Ag2CuAl2 (Immm, #71), biaxially strained by +0.5% in the (001) plane / DFT-PBE / calculated band gap: 0.00 eV
TaVO5 (P2_1/m, #11), under uniaxial strain of -3% in the [100] direction, other dimensions fixed / DFT (r2SCAN) / calculated band gap: 1.81 eV
Cs2HfCl3I3 (R3m, #160) / DFT-PBEsol / calculated band gap: 2.46 eV
TiF4 (I4/mmm) / WC / calculated band gap: 3.02 eV
Ag (R-3m, #166), under 2 GPa pressure / SCC-DFTB (tight binding) / calculated band gap: 0.00 eV [experimental value: Ag (Fm-3m) at ambient pressure: band gap = 0 eV (a metal, no gap)]
InGa2Al3P6 (Cm, #8), -0.8% uniaxial strain parallel to [001] / DFT-PBEsol / calculated band gap: 1.37 eV
Na2S (P6_3/mmc, #194), under 4 GPa pressure / GW (G0W0@PBE) / calculated band gap: 3.61 eV
ilmenite-type GeMnO3 (R-3) / DFT-PBEsol (remark: not the ground state; doubtful) / calculated band gap: 0.61 eV
Sn2HfS5Se (P3m1, #156) / GW (G0W0@PBE) / calculated band gap: 1.40 eV
Zn3S2Se (P3m1), +3.6% biaxial strain in the (0001) plane, other dimensions held / HSE06@PBE / calculated band gap: 2.33 eV
BaEu3O4 (Pm-3m, #221) / PBEsol+U (remark: doubtful: the gap is so narrow that the bands may be crossed or inverted) / calculated band gap: 0.12 eV
WMoS3Se (P3m1, #156), biaxially strained by +0.8% in the (0001) plane / rev-vdW-DF2 / calculated band gap: 0.21 eV
MgCrPBr (Pmm2, #25), applied [010]–[001] shear of +3% / DFT (r2SCAN) / calculated band gap: 0.00 eV
cubic CaTiO3 / GW (G0W0@LDA) / calculated band gap: 3.43 eV [experimental value: CaTiO3 (orthorhombic, Pnma): band gap = 3.6 eV]
Hf3MoN2 (Imm2, #44) / DFT-PBEsol / calculated band gap: 0.00 eV
MgLaScO4 (I4mm, #107), under 2 GPa pressure / GW (G0W0@PBE) / calculated band gap: 4.31 eV
W2Sn2S3Se5 (Pm) / hybrid DFT (HSE06) / calculated band gap: 0.00 eV
BaH2 (Fm-3m, #225) / DFT (r2SCAN) / calculated band gap: 1.67 eV
Mg2SSe (P-4m2, #115) / PW91 / calculated band gap: 2.76 eV
InGa3S4 (P3m1, #156) / GW (G0W0@PBE) / calculated band gap: 2.21 eV
Lu6ZnInC2 (P4/mmm, #123), applied [001]–[110] shear of +2.25% / DFT-PBEsol / calculated band gap: 0.00 eV
HfZr4O10 (R-3m), at 15 GPa / DFT-PBE / calculated band gap: 3.47 eV
Y2Sc5GaN8 (P4/mmm, #123) / DFT (r2SCAN) / calculated band gap: 0.57 eV
InGaSiO4 (C2/m, #12) / DFT-PBEsol / calculated band gap: 0.00 eV